PBEsol predicts that a neutral Au vacancy (VAu) in Au2Ag in #164 (27-atom cell, Ag-rich growth conditions) has a ΔEf of 0.8 eV. AM05 predicts that a (11-20) slab of LiVO2 in #166 (8.3 Å slab) has a surface energy σ of 1.2 J/m². PBE predicts that a (100) slab of ordered RuGe0.5Si0.5 in #4 (14.4 Å slab) has a surface energy σ of 1.8 J/m². HSE06 predicts that an In dopant on a Sc site (InSc) in Sc2GaN3 in #164 (1/8 substitution) has a calculated maximum bandgap in the neighbourhood of the Fermi energy of 2.275 eV and a calculated HOMO-LUMO gap of 2.275 eV. MACE-MPA-0+D3(BJ) (machine-learned potential) predicts that neutral In on the Al site (InAl) (site 3 of 3) in InGa2Al3As6 in #1 (24 atoms per supercell, pure elements as reference) has a ΔEf of 0.7 eV. PET-OMAD-S (machine-learned potential) gives gray As (remark: doubtful: it relaxed to a cell whose proportions differ from the given one's by over 8%) a V/N of 21 Å^3/atom. As measured, As (R-3m) has a volume of 21.30 Å³/atom (4 K, diffraction). PBEsol gives a freestanding sheet of Ge2SiH a VBM depth below vacuum of 4.6 eV. PBE gives a Na dopant on a Sr site (NaSr) in Sr2LaFeO6 in #148 (1/6 substitution) a calculated maximum bandgap in the neighbourhood of the Fermi energy of 0.586 eV.